Crystal; Space group; System; Functional; Result; measured
Cu4Se; No. 114; -; GGA-PBEsol; electronic DOS in a window of about ±0.4 eV centered on the Fermi energy 0.242 states/eV per atom; -
MnCo2Sn; Fm-3m; +1% biaxial strain in the (111) plane; GGA-PBEsol; "electronic DOS in a window of about ±0.2 eV centered on the Fermi energy 0.341 states/eV per atom; average band velocity magnitude at E_F 5.200 10⁵ m/s; spin polarisation near the Fermi level 79.12 %; largest atomic spin magnetic moment 3.160 Bohr magnetons; energy relative to the unstrained structure 3.135 meV/atom; mean biaxial stress (tension positive) 3.827 GPa"; unstrained MnCo2Sn (L2_1, Fm-3m): ordered moment 3.6 μB (for Mn)
Mn2O3; No. 148; -; GGA-PBEsol; volume per atom 9.0 Å³/atom; Mn2O3 (Ia-3): volume 10.48 Å³/atom (diffraction)
Hf2NiSi2; C2/m; -; SOGGA11; volume per atom 16.3 Å³/atom; -
Ni9FeMn2; No. 164; -; HSE06; calculated band-gap energy 0.00 eV; -
Mn5CrTi6; No. 65; -; GGA-PBEsol; "electronic DOS in a window of about ±0.4 eV centered on the Fermi energy 1.292 states/eV per atom; spin polarisation near the Fermi level -2.98 %; Hill-averaged shear modulus G_H 62.90 GPa; Young's modulus E in the Hill approximation 168.0 GPa; largest atomic spin magnetic moment 1.450 Bohr magnetons; Poisson's ratio (Voigt–Reuss–Hill average) 0.336"; -
MgCa2GeN; No. 123; -; SevenNet-l3i5 (machine-learned potential); formation energy -0.70 eV atom⁻¹; -
ordered Cd0.2Hg0.2Zn0.6O; No. 160; -; r²SCAN; volume per atom 13.7 Å³/atom; -